| formula | space group | system | experiment | functional | remark | result |
|---|---|---|---|---|---|---|
| CsPtF6 | R-3m | - | - | r2SCAN | - | theoretical E_g (direct) 0.23 eV |
| kesterite Cu2ZnGeS4 | I-4 | - | - | PBE | - | average volume per atom 19.1 Å³ per atom |
| PBr4 | Cm | - | - | r²SCAN+D4 | - | E_form -0.35 eV/atom |
| KY2Ti2O5S2 | P4/mmm | - | - | r2SCAN | the magnetic order is undecided | magnetic moment per atom 0.08 μB/atom |
| potassium lithium magnesium chloride (KLiMgCl4) | I-4 | - | - | r²SCAN+rVV10 | - | theoretical VBM–CBM gap 5.79 eV |
| lithium magnesium gallium hydride (LiMgGaH6) | C2 | - | - | HSE06 | - | theoretical E_g (direct) 5.23 eV |
| Tl2Hg3Se3S | Cc | - | - | HSE06+D3 | - | theoretical VBM–CBM gap 1.80 eV |
| lanthanum manganese gallium oxide (La2MnGaO6) | P21/c | - | - | r²SCAN+rVV10 | - | calculated density 6.94 g cm⁻³; E_hull (compound itself excluded from the hull) 23 meV atom⁻¹; energy of cohesion 6.24 eV/atom |
| CsB2F7 | Pc | - | - | r²SCAN0 | - | average volume per atom 16.7 Å³ per atom |
| Ba2HgO2I2 | C2/m | - | - | LDA | - | calculated density 6.70 g cm⁻³ |
| CdP4 | P21/c | - | density = 3.9 g/cm³ (monoclinic) | PBE | - | calculated density 3.72 g cm⁻³; energy of cohesion 3.03 eV/atom |
| LiBPO4F | Cc | - | - | r2SCAN | - | average volume per atom 10.8 Å³ per atom |
| beryllium chromium oxide (Be4Cr3O13) | P-4 | - | - | r2SCAN | - | magnetic moment per atom 0.00 μB/atom |
| LiCo5 intermetallic | C2/m | double counting: fixed, kelvin: 600 | - | PBEsol+DMFT at 600 K with a fixed double counting, paramagnetic | - | theoretical paramagnetic-phase band gap from dynamical mean-field theory 0.0 eV; DMFT mass renormalization 3.3; coefficient of the T-linear electronic heat capacity per formula unit in DMFT 226.3 mJ/(mol K²); largest screened local moment along one axis from paramagnetic DMFT 1.1 μ_B; max. local √⟨m_z²⟩ (DMFT) 1.69 μ_B |
| Mg2Pt2Sn intermetallic | P4/mbm | - | - | r2SCAN | - | E_form -0.66 eV/atom |
| lithium lanthanum nickel nitride (Li5La2Ni2N4) | I4/mmm | - | - | r2SCAN | the magnetic order is undecided | maximum on-site magnetic moment 0.41 μ_B; magnetization 0.06 T; magnitude of the spin polarization at the Fermi level 100 %; energy change from FM to the most stable non-FM ordering 3 meV per magnetic atom |
| zinc vanadium oxide (ZnVO3) | Cmcm | - | - | r²SCAN+U | the magnetic order is undecided | magnetic moment per atom 0.20 μB/atom |
| lanthanum ruthenium germanide (LaRu3Ge2) | P6/mmm | - | - | r2SCAN | - | calculated density 9.22 g cm⁻³; E_hull (compound itself excluded from the hull) 151 meV atom⁻¹; D(E_F) 0.70 per eV per atom |
| vanadium osmium silicide (VOsSi) | P63/mmc | - | - | PBE | - | calculated density 11.14 g cm⁻³; energy of cohesion 6.44 eV/atom; D(E_F) 0.77 per eV per atom |
| strontium indium arsenide (SrIn2As2) | P63/mmc | - | - | PBE | - | calculated density 5.29 g cm⁻³; E_hull (compound itself excluded from the hull) -41 meV atom⁻¹; energy of cohesion 3.06 eV/atom; D(E_F) 0.004 per eV per atom |
| CuCl2 | Pnnm | - | CuCl2 (monoclinic layered, C2/m): ordered moment = 0.5 μB (for Cu, 2 K, neutron powder diffraction) | r²SCAN+rVV10 | the magnetic order is undecided | maximum on-site magnetic moment 0.56 μ_B; magnetization 0.00 T; energy change from FM to the most stable non-FM ordering 0.0 meV per magnetic atom |
| La2CoRuO6 | P21/c | - | - | r2SCAN | - | maximum on-site magnetic moment 2.54 μ_B; magnetization 0.00 T; energy change from FM to the most stable non-FM ordering -6 meV per magnetic atom |
| potassium sodium aluminum hydride (K4Na2Al2H11) | P4mm | - | - | HSE06 | - | theoretical E_g (direct) 2.12 eV |
| thorium iron phosphide (ThFeP2) | Cccm | - | - | r2SCAN | - | calculated density 7.83 g cm⁻³; energy of cohesion 5.27 eV/atom; D(E_F) 0.371 per eV per atom |